DFT results

Q: What does GGA-PBE give for wurtzite CuI (space group P63mc)?
A: The volume is 28.5 Å³/atom.
Measurements on it find a volume of 28.51 Å³/atom (diffraction).

Task: estimate the GFN1-xTB (tight binding) result for rock-salt AgBr.
Answer: volume 25.1 Å³/atom
As measured, it has a volume of 24.04 Å³/atom (diffraction).